DFT results

| Formula | Space group | Case | measured | Theory | Remark | Result |
|---|---|---|---|---|---|---|
| Rb₂VF₄ | I4/mmm | - | - | DFT (r2SCAN) | - | magnetic moment 0.00 μB/atom |
| Rh₂Pd₃ | R-3m | - | - | DFT (r2SCAN) | - | density 12.09 g/cm³; energy above competing phases 33 meV/atom; cohesive energy 4.60 eV/atom; states at Fermi level 1.64 per eV per atom |
| Ba₁₁Cd₈Bi₁₄ | C2/m | - | - | DFT (PBEsol) | - | formation energy -0.69 eV/atom |
| BiS₂ | C2/m | - | band gap 1.1 eV (monoclinic high-pressure phase, powder, UV-Vis-NIR spectroscopy) | rev-vdW-DF2 | - | computed band gap 0.99 eV |
| Pd4Te | Fdd2 | - | - | DFT (r2SCAN) | - | width of the hyperbolic range of photon energy 0.00 eV; chroma C* 6; lightness L* 80; redness a* -2; yellowness b* 6; least plasma energy over polarisations 2.98 eV |
| RuCu2Al7 | P4/mnc | - | - | DFT (r2SCAN) | - | shear modulus 81 GPa; Young's modulus 199 GPa |
| Ca₄SiN₄ | P2₁/c | - | - | HSE06 with spin-orbit coupling, on the junction's k-mesh | - | computed band gap of the junction's crystal, with spin-orbit coupling 2.46 eV |
| ordered In₀.₇₅Ga₀.₂₅N | Cm | - | - | DFT (r2SCAN) | - | lattice thermal conductivity in its best direction at 300 K by the Boltzmann equation in r2SCAN 63.10 W/(m K) |
| Tl₂SiSe₃ | P-1 | - | - | Boltzmann equation in r2SCAN | - | mean width of the phonons, as a share of their frequency, in r2SCAN at 300 K 12.2 % |
| MgVO₃ | Cmcm | - | - | r2SCAN+U, with HSE06's ε∞ | - | static dielectric constant 5.9 |
| Heusler Pd₂HfIn | - | (331) facet | - | DFT (r2SCAN) | - | work function 4.39 eV |
| Sb2OS2 | P-1 | - | - | r2SCAN with independent particles and HSE06's gap | - | spread of the onset of absorption between polarisations 0.46 eV; electronic permittivity by independent particles 8.96; limiting solar efficiency of a film 500 nm thick 23.4 %; absorption coefficient at 589 nm 1.04 per μm |
| In3AlP4 | P-43m | - | In3AlP4 (alloy, P63mc): band gap 2.05 eV (nanostructure, 300 K, cathodoluminescence) | hybrid DFT (HSE06) | - | computed least direct gap 2.01 eV |
| Ba₃Sc₂O₆ | I4/mmm | - | - | Boltzmann equation in the hybrid HSE06 | - | share of the lattice thermal conductivity that is tunnelling between modes at 300 K by the Boltzmann equation in HSE06 9.59 %; ratio of the best direction's lattice thermal conductivity to the worst's at 300 K by the Boltzmann equation in HSE06 1.64; lattice thermal conductivity in its worst direction at 300 K by the Boltzmann equation in HSE06 2.77 W/(m K); mean width of the phonons, as a share of their frequency, at 300 K by the Boltzmann equation in HSE06 2.99 %; mean lattice thermal conductivity in HSE06 at 300 K 3.96 W/(m K) |
| La₂NiTiO₆ | P2₁/c | - | - | Meep, on r2SCAN+U with the gap of HSE06 | - | wire grid's extinction ratio at 193 nm 35.4 dB; wire grid's transmittance at 193 nm 24 % |
| V₂O₃F₃ | P1 | - | - | r2SCAN+U | - | bulk modulus 29 GPa |
| Sc₂Rh₃Ge₅ | C2/c | - | - | DFT (r2SCAN) | - | rise of the highest Raman-active line for 1% of linear compression 17.8 cm⁻¹ |
| Ho2Ni2Sn | P4/mbm | - | - | DFT (r2SCAN) | - | volume 19.2 Å³/atom |
| BiSb₃Te₆ | R3m | - | - | r2SCAN+rVV10 | - | density 6.66 g/cm³; energy above competing phases -3 meV/atom; cohesive energy 2.76 eV/atom |
| ordered Sb₂Te₁.₅Se₁.₅ | P2₁/m | - | - | r2SCAN+rVV10 | - | formation energy -0.18 eV/atom |
| Na₇Cd₅ | C2/m | - | - | r2SCAN+rVV10 | - | ratio of the second-greatest to the greatest of the three principal plasma energies 0.73; share of sunlight that a flat surface absorbs 26 %; transmittance of daylight through a film 10 nm thick 39 %; plasmonic quality −ε1/ε2 at 633 nm 0.93; reflectance at 633 nm 70 %; contrast of the reflectance between polarisations at 633 nm 39 points |
| orthorhombic HoAlO₃ | - | - | - | hybrid DFT (HSE06) | 4f levels left out | computed least direct gap 7.65 eV; computed band gap with spin-orbit coupling 7.57 eV |
| Al2Te3 | Cc | - | - | DFT (r2SCAN) | - | lattice thermal conductivity along a at 300 K by the Boltzmann equation in r2SCAN 3.10 W/(m K); lattice thermal conductivity along b at 300 K by the Boltzmann equation in r2SCAN 2.68 W/(m K); lattice thermal conductivity along c at 300 K by the Boltzmann equation in r2SCAN 4.23 W/(m K); free path beyond which half of the heat is carried at 300 K by the Boltzmann equation in r2SCAN 72.8 nm; mean lattice thermal conductivity with one isotope of each element at 300 K by the Boltzmann equation in r2SCAN 3.35 W/(m K); share of the heat-carrying phonons' scattering that is by four-phonon collisions at 300 K by the Boltzmann equation in r2SCAN 11.8 % |
| Cs₂Mg₃SnP₄ | Cm | temperature: 300 | - | Boltzmann equation in the hybrid HSE06 | - | mean lattice thermal conductivity at 300 K by the Boltzmann equation in HSE06 2.13 W/(m K); lattice thermal conductivity in its worst direction at 300 K by the Boltzmann equation in HSE06 1.28 W/(m K); ratio of the best direction's lattice thermal conductivity to the worst's at 300 K by the Boltzmann equation in HSE06 2.50; mean width of the phonons, as a share of their frequency, at 300 K by the Boltzmann equation in HSE06 1.57 %; share of the lattice thermal conductivity that is tunnelling between modes at 300 K by the Boltzmann equation in HSE06 4.23 % |
| AgTaWO₆ | R3 | - | - | Slack's formula on r2SCAN's elastic constants | - | lattice thermal conductivity at 300 K by Slack's formula 0.6 W/(m K) |
| Mg3MnS4 | P-43m | - | - | DFT (r2SCAN) | - | largest longitudinal piezoelectric strain coefficient 5.2 pC/N; largest longitudinal piezoelectric stress coefficient 0.32 C/m²; largest transverse coefficient e31,f of a clamped film 0.28 C/m²; hydrostatic piezoelectric coefficient 0.0 pC/N; largest piezoelectric shear coefficient 9.0 pC/N |
| TmCo2Ge2 | I4/mmm | - | - | phonons alone in PBEsol, at 300 K | - | mean free path of electrons at 300 K 8.7 nm |
| ordered AgAlTe₁.₅Se₀.₅ | C2 | - | - | r2SCAN+rVV10 | - | volume 28.7 Å³/atom |
| GaCl₂ | Pnna | - | - | hybrid DFT (HSE06) | - | computed band gap 5.29 eV |
| Ba₂AsCl | I4₁/amd | (102) facet | - | DFT (r2SCAN) | - | surface energy 0.45 J/m2 |
| SrCu3Si2 | P6/mmm | - | - | DFT (r2SCAN) | - | magnetic moment 0.00 μB/atom |
| Nb3B2 | P4/mbm | (210) surface | Nb3B2 (P4/mbm): work function 3.3 eV (thermionic emission) | DFT (r2SCAN) | - | work function 4.39 eV |